Computed values

ThSe2Cl2 (C2/m, #12) was studied in r²SCAN+rVV10, where its splitting between the top two valence bands at the VBM equals 0.73 eV, its minimum energy separation to the next conduction band for states near the CBM equals 0.77 eV, its minimum energy spacing between the highest and second-highest valence bands near the band edge equals 0.58 eV, its electron effective mass along the lightest in-plane direction equals 0.24 m_e and its in-plane electron effective mass anisotropy ratio (max/min) equals 105.7.

ThTe2Se (Cmcm, #63) was studied in r²SCAN+rVV10, where its heat of formation equals -1.24 eV atom⁻¹.

VFePb2O6 (Pm, #6) was studied in r²SCAN+U, where its volume equals 13.4 A^3/atom.

Within DFT-PBE, Ta5GeB2 (I4/mcm) is found to have a signed spin polarisation of the current (majority +, minority −) of 0.0 %.

Within DFT (r2SCAN), TcScB2 (I41md, #109) is found to have a magnetization M of 0.00 Bohr magnetons per atom.

Within hybrid DFT (HSE06), HfCaNa2O4 (Cm, #8) is found to have a calculated bandgap energy of 5.61 eV.

Sc3I5Br (P3m1) was studied in r²SCAN+rVV10, where its heat of formation equals -1.35 eV atom⁻¹.

Nb2ScCaN4 (P-3m1, #164) was studied in DFT (r2SCAN), where its heat of formation equals -1.61 eV atom⁻¹.

Within DFT (r2SCAN), Na2CuAuH6 (I4/mmm) is found to have a heat of formation of -0.11 eV atom⁻¹.

Within hybrid DFT (HSE06), Ba2ScHO3 (P4/nmm) is found to have a calculated bandgap energy of 4.89 eV.

Within hybrid DFT (HSE06), α-GeTe (R3m) is found to have a calculated bandgap energy of 0.75 eV. Measurements on GeTe (R3m) find an optical gap of 0.8 eV (crystalline, approximate absorption edge, probably Burstein-shifted above the true gap).

Ba2CuO3 (Immm) was studied in DFT (r2SCAN), where its calculated smallest direct gap equals 1.03 eV.

Within r²SCAN+rVV10, rhombohedral tin monotelluride is found to have a volume of 31.9 A^3/atom. In experiments on SnTe (Fm-3m), the volume is 31.11 Å³/atom (diffraction).

Li2PtSn (F-43m) was studied in DFT-PBE, where its heat of formation equals -0.65 eV atom⁻¹.

ThBiDyO2 (P4/nmm, #129) was studied in DFT (r2SCAN), where its heat of formation equals -2.93 eV atom⁻¹.

terbium monotelluride (P63/mmc, #194) was studied in DFT (r2SCAN), where its heat of formation equals -1.55 eV atom⁻¹. In the lab, TbTe (Fm-3m) shows a formation enthalpy of -340 kJ/mol, or -1.762 eV/atom (powder, 298 K, EMF of concentration cells).